Simulation summary

beta-MgCl2 (space group P-3m1) was studied in HSE, where its theoretical minimum direct energy gap equals 6.95 eV. When MgCl2 (R-3m) is measured, the band gap is 9.2 eV.
Within r2SCAN+U+rVV10, monoclinic CuZn(OH)3Cl (space group P21/m) is found to have a theoretical minimum direct energy gap of 2.37 eV.
Within r2SCAN+U, CrTiF6 (space group I4/mmm) is found to have a theoretical minimum direct energy gap of 0.49 eV.
Within HSE, LaOS (space group Cmce) is found to have a theoretical minimum direct energy gap of 3.08 eV.
Within r2SCAN+rVV10, monoclinic BaSi(PO4)2 (space group C2/m) is found to have a theoretical minimum direct energy gap of 6.22 eV.
Within HSE, rhombohedral NdZnAsO (space group R-3m) (remark: 4f levels left out) is found to have a theoretical minimum direct energy gap of 1.76 eV and a theoretical fundamental gap including spin–orbit effects of 1.50 eV. Experiment gives NdZnAsO (P4/nmm) an optical gap of 1.9 eV (roughly, at an unstated temperature, by optical measurement) and a band gap of 1.9 eV (optical).
Within r²SCAN, orthorhombic CeNp3O8 (space group Cmmm) is found to have a theoretical minimum direct energy gap of 0.44 eV.
tetragonal Ag2CdO4 (space group I41/amd) was studied in HSE, where its theoretical minimum direct energy gap equals 2.27 eV and its theoretical fundamental gap including spin–orbit effects equals 1.99 eV.
monoclinic Ca2Ge3O8 (space group C2/m) was studied in GGA-PBEsol, where its theoretical minimum direct energy gap equals 3.50 eV.
hexagonal gadolinium scandate (GdScO3) (space group P63cm) was studied in HSE, where its theoretical minimum direct energy gap equals 4.82 eV and its theoretical fundamental gap including spin–orbit effects equals 4.79 eV.
trigonal AlGePo (space group P-3m1) was studied in HSE, where its theoretical minimum direct energy gap equals 0.88 eV and its theoretical fundamental gap including spin–orbit effects equals 0.57 eV.
Within HSE, monoclinic ordered ZnSiAs0.5P1.5 (space group C2) is found to have a theoretical minimum direct energy gap of 1.89 eV.
tetragonal CuZnAuSnS4 (space group I-4) was studied in HSE, where its theoretical minimum direct energy gap equals 0.95 eV and its theoretical fundamental gap including spin–orbit effects equals 0.88 eV.
Within HSE, monoclinic Sr3Ga2As4 (space group C2/c) is found to have a theoretical minimum direct energy gap of 1.46 eV.
Within HSE, triclinic RbSbSe2 (space group P-1) is found to have a theoretical minimum direct energy gap of 2.28 eV and a theoretical fundamental gap including spin–orbit effects of 2.14 eV.
Within HSE, trigonal copper barium tin sulfide (BaCu2SnS4) (space group P3121) is found to have a theoretical minimum direct energy gap of 1.79 eV, a theoretical fundamental gap including spin–orbit effects of 1.76 eV, a theoretical density of 4.53 g/cm^3 and a decomposition energy ΔEd (compound minus competing phases) of -43 meV per atom. In experiments on BaCu2SnS4 (P3121), the band gap is 1.88 eV (UV-vis diffuse reflectance). In experiments on BaCu2SnS4 (trigonal, P31), the density is 4.616 g/cm³ (single crystal, calculated from X-ray cell).
monoclinic Na6Si2Se7 (space group C2/c) was studied in HSE, where its theoretical minimum direct energy gap equals 3.35 eV and its theoretical fundamental gap including spin–orbit effects equals 3.30 eV.
Ba2GdMoO6 (space group I4/m) was studied in HSE, where its theoretical minimum direct energy gap equals 1.41 eV.
CaB2C2 (space group I4/mcm) was studied in HSE, where its theoretical minimum direct energy gap equals 1.68 eV.
tetragonal NbBO4 (space group I41/amd) was studied in HSE, where its theoretical minimum direct energy gap equals 4.33 eV, its theoretical fundamental gap including spin–orbit effects equals 4.30 eV, its theoretical density equals 5.29 g/cm^3 and its decomposition energy ΔEd (compound minus competing phases) equals -27 meV per atom. Measurements on it find a density of 5.27 g/cm³ (zircon type, X-ray density).
rhombohedral ordered Mg0.5Hg0.5O (space group R-3m) was studied in HSE, where its theoretical minimum direct energy gap equals 1.94 eV.
Within HSE, spinel cobalt chromite (space group Fd-3m) is found to have a theoretical minimum direct energy gap of 3.85 eV. When it is measured, the band gap is 2.5 eV (single crystal, 10 K, optical conductivity onset from reflectivity).
luzonite-type In0.25Ga0.75N was studied in r2SCANh, where its theoretical minimum direct energy gap equals 2.07 eV, its theoretical density equals 6.44 g/cm^3 and its decomposition energy ΔEd (compound minus competing phases) equals 57 meV per atom. Experimentally, In0.25Ga0.75N (alloy, P63mc) has a band gap of 2.55 eV (film, 105 nm, 295 K, optical transmission).
monoclinic ZrSnO4 (space group P2/c) was studied in HSE, where its theoretical minimum direct energy gap equals 5.40 eV.